DFT results

* SnSi2O6 [C222, no. 21]: rigid-ion Morse (force field) volume 16.8 Å³/atom
* SiC3 [P-4m2, no. 115], +1.5% equibiaxial strain in (001): GFN1-xTB (tight binding) volume 8.4 Å³/atom
* Ca2Pb3Sn3 [P-4m2, no. 115], -1.5% equibiaxial strain in (001): PET-OMAD-S (machine-learned potential) volume 27.0 Å³/atom
* body-centered cubic W: PBEsol volume 15.7 Å³/atom; vs experiment: volume = 15.85 Å³/atom (298 K, diffraction)